{"compound": "WMnO4", "space_group": "Cmmm", "system": "on the lattice of CrMnO4", "method": "PBE", "density of electronic states g(E) within roughly 0.2 eV on either side of the Fermi level [states/eV per atom]": 0.536, "DOS spin polarization near EF [%]": -46.34, "maximum local spin moment [μ_B]": 2.283, "measured": "unstrained WMnO4 (wolframite, monoclinic P2/c): ordered moment 4.5 μB (for Mn, 9 K, neutron diffraction)"}
{"compound": "YTiO3", "space_group": "P6_3/mmc, no. 194", "method": "PBEsol", "density of electronic states g(E) within roughly 0.2 eV on either side of the Fermi level [states/eV per atom]": 0.487, "DOS spin polarization near EF [%]": 44.28, "maximum local spin moment [μ_B]": 0.183, "measured": "YTiO3 (Pnma): ordered moment 0.77 μB (powder, for Ti, low temperature, neutron diffraction)"}
{"compound": "bcc Co", "method": "r2SCAN", "density of electronic states g(E) within roughly 0.2 eV on either side of the Fermi level [states/eV per atom]": 0.954, "⟨vF⟩ [10⁵ m/s]": 4.941, "DOS spin polarization near EF [%]": -71.89, "maximum local spin moment [μ_B]": 2.028, "measured": "Co (Im-3m): ordered moment 1.7 μB (film, for Co)"}
{"compound": "Li2Cd2NP", "space_group": "R3m, no. 160", "method": "LDA", "density of electronic states g(E) within roughly 0.2 eV on either side of the Fermi level [states/eV per atom]": 0.060}